First-principles data

According to r2SCANh, Ga<sub>2</sub>Al<sub>2</sub>BAs<sub>5</sub> (space group R3m) has a computed max. energy gap near E<sub>F</sub> of 0.891 eV and a computed energy of the lowest unoccupied state relative to the highest occupied state of 0.891 eV.
According to hybrid DFT (HSE06), Mg<sub>2</sub>Cd<sub>2</sub>S<sub>3</sub>Se (space group Cmmm) has a computed max. energy gap near E<sub>F</sub> of 0.961 eV and a computed energy of the lowest unoccupied state relative to the highest occupied state of 0.961 eV.
According to HSE06+D3(BJ), Bi<sub>3</sub>InTe<sub>6</sub> (space group Cm) (remark: doubtful) has a computed max. energy gap near E<sub>F</sub> of 0.252 eV and a computed energy of the lowest unoccupied state relative to the highest occupied state of 0.252 eV.
According to HISS, a neutral In vacancy (site 2 of 5) in In5Al3As8 (space group Pm) (32-atom cell) (remark: doubtful: the moment doesn't fit the electron count, so bands are partly filled on this k-mesh) has a computed max. energy gap near E<sub>F</sub> of 0.546 eV, a computed energy of the lowest unoccupied state relative to the highest occupied state of 0.000 eV, a total magnetization of the cell of 1.5 μ_B and a largest local spin magnetic moment μ<sub>spin</sub> of 0.420 μ_B.
According to HISS+SOC, K substituting for Cs (site 1 of 3) in Cs<sub>3</sub>RbAg<sub>2</sub>Bi<sub>2</sub> (space group Pm) (16.7% K) has a computed max. energy gap near E<sub>F</sub> of 1.117 eV and a computed energy of the lowest unoccupied state relative to the highest occupied state of 1.117 eV.
At the hybrid DFT (HSE06) level, a neutral Cd-on-Te antisite (next to 3 Cd and 3 Pb) in Pb3CdTe4 (space group R-3m) (32-atom cell) shows a computed max. energy gap near E<sub>F</sub> of 0.577 eV and a computed energy of the lowest unoccupied state relative to the highest occupied state of 0.000 eV.
According to hybrid DFT (HSE06), Pb substituting for Al (5-fold site) in andalusite (Al<sub>2</sub>SiO<sub>5</sub>) (1 in 8) has a computed max. energy gap near E<sub>F</sub> of 2.489 eV, a computed energy of the lowest unoccupied state relative to the highest occupied state of 1.020 eV, a total magnetization of the cell of 1 μ_B and a largest local spin magnetic moment μ<sub>spin</sub> of 0.209 μ_B. Experiment gives undoped Al2SiO5 (andalusite, Pnnm) a band gap of 9.2 eV (300 K, normal-incidence specular reflectance).
According to r2SCAN0, Cl substituting for O (site 3 of 3) in Y<sub>2</sub>V<sub>2</sub>O<sub>7</sub> (space group C2/m) (1 in 21) (remark: doubtful) has a computed max. energy gap near E<sub>F</sub> of 2.188 eV.
According to DD-r2SCANH, Au substituting for Cd (next to 3 O) in Cd<sub>3</sub>O<sub>2</sub>S (space group Cc) (1 in 18) has a computed max. energy gap near E<sub>F</sub> of 1.378 eV, a computed energy of the lowest unoccupied state relative to the highest occupied state of 1.378 eV, a total magnetization of the cell of 1 μ_B and a largest local spin magnetic moment μ<sub>spin</sub> of 0.324 μ_B.
According to hybrid DFT (HSE06), Au substituting for Be in NaLiBe<sub>2</sub>P<sub>2</sub> (space group P-3m1) (1 in 8) has a computed max. energy gap near E<sub>F</sub> of 1.017 eV and a computed energy of the lowest unoccupied state relative to the highest occupied state of 0.000 eV.
According to MS0, γ-TeO2 (space group P212121) has a computed max. energy gap near E<sub>F</sub> of 3.317 eV and a computed energy of the lowest unoccupied state relative to the highest occupied state of 3.317 eV. As measured, TeO2 (P41212) has an optical gap of 3.69 eV (from a Tauc plot for an indirect gap, at room temperature, by diffuse reflectance, on a powder).
According to DD-r2SCANH, a neutral interstitial O atom in ThFeH<sub>6</sub> (space group R-3m) (32-atom cell) has a computed max. energy gap near E<sub>F</sub> of 2.689 eV and a computed energy of the lowest unoccupied state relative to the highest occupied state of 2.689 eV.
According to DFT (PBEsol), a neutral vacant Tl site (4-fold site) in Tl<sub>2</sub>SnO<sub>3</sub> (space group Pnma) (48-atom cell) has a computed max. energy gap near E<sub>F</sub> of 1.083 eV and a computed energy of the lowest unoccupied state relative to the highest occupied state of 0.000 eV.
According to hybrid DFT (HSE06), Mg substituting for Hf in baddeleyite-type hafnium(IV) oxide (12.5% Mg) has a computed max. energy gap near E<sub>F</sub> of 3.844 eV, a computed energy of the lowest unoccupied state relative to the highest occupied state of 1.467 eV, a total magnetization of the cell of 2 μ_B and a largest local spin magnetic moment μ<sub>spin</sub> of 0.630 μ_B. In the lab, undoped HfO2 (monoclinic, P21/c) shows a band gap of 6.0 eV (approximate).
At the vdW-DF-C09 level, a neutral vacant Al site in Sr<sub>3</sub>AlO<sub>4</sub>H (space group I4/mcm) (36-atom cell) shows a computed max. energy gap near E<sub>F</sub> of 4.159 eV and a computed energy of the lowest unoccupied state relative to the highest occupied state of 0.000 eV.
At the HISS level, a neutral S vacancy (next to 6 Sr) in Sr3Bi2S4Te2 (space group R-3m) (33-atom cell) shows a computed max. energy gap near E<sub>F</sub> of 1.299 eV and a computed energy of the lowest unoccupied state relative to the highest occupied state of 0.179 eV.
At the rMGGAC level, Ru substituting for Si (site 2 of 2) in SiSe<sub>2</sub> (silicon(IV) selenide) (space group P2<sub>1</sub>/c) (1 in 8) shows a computed max. energy gap near E<sub>F</sub> of 0.860 eV and a computed energy of the lowest unoccupied state relative to the highest occupied state of 0.451 eV. Experimentally, undoped SiSe2 (phase not stated) has a band gap of 2.4 eV.
According to hybrid DFT (HSE06), In substituting for Pb (next to 2 S and 4 Te) in Pb6SSeTe4 (space group P1) (1 in 18) has a computed max. energy gap near E<sub>F</sub> of 0.465 eV and a computed energy of the lowest unoccupied state relative to the highest occupied state of 0.000 eV.
According to revM06, Ca substituting for vanadium in Y<sub>2</sub>VO<sub>5</sub> (space group C2/c) (1 in 4) (remark: doubtful) has a computed max. energy gap near E<sub>F</sub> of 4.850 eV.
According to SOGGA, a neutral vacant B site in PbGaBO<sub>4</sub> (space group Pnma) (28-atom cell) has a computed max. energy gap near E<sub>F</sub> of 2.378 eV and a computed energy of the lowest unoccupied state relative to the highest occupied state of 0.000 eV.
At the hybrid DFT (HSE06) level, S substituting for O (site 2 of 4) in ScCu<sub>4</sub>In<sub>3</sub>O<sub>8</sub> (space group P2/m) (1 in 16) shows a computed max. energy gap near E<sub>F</sub> of 1.831 eV and a computed energy of the lowest unoccupied state relative to the highest occupied state of 1.831 eV.
According to r2SCAN+D3(BJ), Pb substituting for Sn (next to 3 S and 3 Se) in ZrSn<sub>2</sub>S<sub>2</sub>Se<sub>4</sub> (space group P3m1) (1 in 8) (remark: doubtful) has a computed max. energy gap near E<sub>F</sub> of 0.202 eV.
At the DD-RSH-CAM level, α-PbO2-type tin(IV) oxide shows a computed max. energy gap near E<sub>F</sub> of 4.484 eV and a computed energy of the lowest unoccupied state relative to the highest occupied state of 4.484 eV. Experiment gives SnO2 (Pbcn) a band gap of 3.74 eV (film, optical transmission).
At the DFT-LDA level, chalcopyrite cadmium tin diphosphide (space group I-42d) shows a computed max. energy gap near E<sub>F</sub> of 0.304 eV and a computed energy of the lowest unoccupied state relative to the highest occupied state of 0.304 eV. As measured, CdSnP2 (I-42d) has a band gap of 1.14 eV.